Calculated properties

With MACE-MPA-0+D3(BJ) (machine-learned potential), we obtain for Zr$_{2}$LaNaO$_{6}$ [P4/mmm] a cell volume per atom of 14.1 Å³ per atom.
With GGA-PBE, we obtain for RbC8 [P6/mmm] (-1% biaxial strain in the (0001) plane) a cell volume per atom of 13.8 Å³ per atom.
With SevenNet-0 (machine-learned potential), we obtain for ordered SnS$_{1.25}$Se$_{0.75}$ [Cm] ((001) in-plane biaxial strain of -2.4%) a cell volume per atom of 24.9 Å³ per atom.
With GGA-PBEsol, we obtain for CuPt-ordered In2SbAs [R3m] (-2.4% biaxial strain in the (0001) plane) a cell volume per atom of 30.4 Å³ per atom.
Calculations on PdNi [Pmmn] (spins alternating (010) planes) with GGA-PBE yield a cell volume per atom of 13.3 Å³ per atom.
Calculations on Ga$_{3}$PBiSb [Cm] with GGA-PBEsol yield a cell volume per atom of 26.3 Å³ per atom.
Calculations on hexagonal close-packed Ba with GGA-PBEsol yield a cell volume per atom of 58.3 Å³ per atom. In experiments on Ba (Im-3m), the volume is 63.44 Å³/atom (300 K, diffraction).
With RPBE, we obtain for WZrGe [Ima2] a cell volume per atom of 18.0 Å³ per atom.
Calculations on rock-salt CdTe with GGA-PBEsol yield a cell volume per atom of 27.1 Å³ per atom. Experimentally, CdTe (F-43m) has a volume of 34.01 Å³/atom (diffraction).
With SevenNet-0 (machine-learned potential), we obtain for PtCo$_{2}$Fe$_{3}$ [P-3m1] a cell volume per atom of 12.3 Å³ per atom.
With SevenNet-0 (machine-learned potential), we obtain for TiMgB$_{4}$ [Pmmm] a cell volume per atom of 8.9 Å³ per atom.
With PET-OMat-S (machine-learned potential), we obtain for CrLi$_{2}$F$_{6}$ [P4$_{2}$/mnm] a cell volume per atom of 10.8 Å³ per atom. Measurements on CrLi2F6 (P21/c) find a volume of 10.38 Å³/atom (diffraction).